DFT (r2SCAN) predicts that ordered Hf0.2Zr0.8 [No. 87] has an atomic volume of 23.2 Å³ per atom. DFT (PBEsol) gives ordered Mg0.5Cd0.5Te [No. 38] an atomic volume of 33.7 Å³ per atom. PET-OMat-S (machine-learned potential) predicts that NbPtGe [No. 11] has an atomic volume of 16.6 Å³ per atom. DFT (r2SCAN) gives Cs2K2Na3LiTe4 [No. 42] an atomic volume of 37.1 Å³ per atom. When SrO (Fm-3m) is measured, the volume is 17.18 Å³/atom (diffraction). PET-OMAD-S (machine-learned potential) predicts that SrO [P42/mnm] has an atomic volume of 22.0 Å³ per atom. PET-MAD-S 1.6 (machine-learned potential) gives FrCs4HBr4 [No. 87] (+1.5% uniaxial strain along [100]) an atomic volume of 47.3 Å³ per atom. r²SCAN+SOC predicts that BAl2N3 [No. 9] has an atomic volume of 8.8 Å³ per atom. DFT (PBEsol) predicts that ordered AlAs0.6Sb0.4 [No. 119] has an atomic volume of 25.2 Å³ per atom. When Pt3Ag (Pm-3m) is measured, the volume is 14.83 Å³/atom (diffraction). DFT (LDA) gives Pt3Ag [No. 65] an atomic volume of 15.0 Å³ per atom. In the lab, NbIr3 (Pm-3m) shows a volume of 14.72 Å³/atom (diffraction). HISS predicts that NbIr3 [No. 221] has an atomic volume of 14.5 Å³ per atom. CAM-B3LYP predicts that CsRbCdZnF6 [No. 216] has an atomic volume of 16.1 Å³ per atom. PET-MAD-S 1.6 (machine-learned potential) predicts that KIrS2 [P-3m1] has an atomic volume of 20.3 Å³ per atom.